First-principles data

crystal, symmetry, system, functional, result, measured
Ag₂HgSSnTe₃, Cm, -, HSE06, computed band-gap energy 0.55 eV, -
Al₂₄O₄₀Zn₃, Cm, -, r²SCAN, E_form -3.05 eV atom⁻¹, -
scheelite strontium tungstate, -, -, r²SCAN, O vacancy formation energy E_vac at the surface 5.35 eV, -
CoRh2O4, Fd-3m, -, HSE06, computed minimum vertical gap between the valence and conduction bands 2.74 eV; calculated density 7.12 g/cm^3; energy relative to competing phases -93 meV per atom, -
B₆Mn₅, Cmmm, -, PBEsol, incompressibility 277 GPa, -
CdIn2S4, Fd-3m, -, "the study of doping limits (r2SCAN+rVV10, against HSE06's band edges)", "n-type doping limit below the conduction band minimum -0.37 eV; Fermi-level limit for hole doping, measured upward from the top of the valence band 1.08 eV", -
AsB₂Ir₅Mg₂(110) surface, P4/mbm, -, r²SCAN, surface energy γ 1.12 J/m2, -
Nb₂O₈TiZn(010) surface, C2/c, slab: large, the study of adsorption in HSE06 (starting from r2SCAN's structures), energy of adsorption of OH from the Heyd–Scuseria–Ernzerhof (HSE06) functional 2.00 eV, -
InNb₆Ta(210) surface, Pm3̄, -, r²SCAN, surface energy γ 2.36 J/m2, -
Be₂Mn(112̄2) surface, P6₃/mmc, -, r²SCAN, surface energy γ 2.68 J/m2, -
TeO3, R-3c, -, HSE06, computed minimum vertical gap between the valence and conduction bands 3.05 eV; computed Eg (with SOC) 3.03 eV, "band gap 3.25 eV (VF3-type rhombohedral (phase I, beta-TeO3), powder)"
Ca₂₄Co₅GaO₃₆, P3̄, -, r2SCAN+U, incompressibility 123 GPa, -